Computed values

With PET-MAD-S 1.6 (machine-learned potential), we obtain for BaPd2Sr2 (No. 36) a volume per atom of 34.3 Å³/atom.
With r2SCAN meta-GGA, we obtain for GaYZn4 (No. 65) a volume per atom of 16.8 Å³/atom.
With PET-OMAD-S (machine-learned potential), we obtain for CaGaIrSn (No. 36) a volume per atom of 20.1 Å³/atom.
Calculations on RuSn3Y (No. 107) with DFT (PBEsol) yield a volume per atom of 23.8 Å³/atom.
With DFT (PBEsol), we obtain for Sr2LiAg3Al2Se8 (P2) a volume per atom of 23.7 Å³/atom.
Calculations on Br3CsIn (No. 2) with SevenNet-l3i5 (machine-learned potential) yield a volume per atom of 46.4 Å³/atom.
Calculations on La3Ir (Pnma) with DFT (PBEsol) yield a volume per atom of 29.6 Å³/atom.
As measured, NiTi2 (Fd-3m) has a volume of 15.11 Å³/atom (diffraction). With SevenNet-0 (machine-learned potential), we obtain for NiTi2 (No. 63) a volume per atom of 14.9 Å³/atom.
Calculations on AsO6SbU (No. 8) with r2SCAN+D3(BJ) yield a volume per atom of 14.3 Å³/atom.
Calculations on BiIn2SbSn2 (No. 6) with DFT (PBEsol) yield a volume per atom of 28.8 Å³/atom.
Calculations on Ag2CaLi2P2 (No. 166) with r2SCAN+D4+SOC yield a volume per atom of 17.2 Å³/atom.
Calculations on CaMgGe (Pnma) with r2SCAN meta-GGA yield a volume per atom of 23.1 Å³/atom.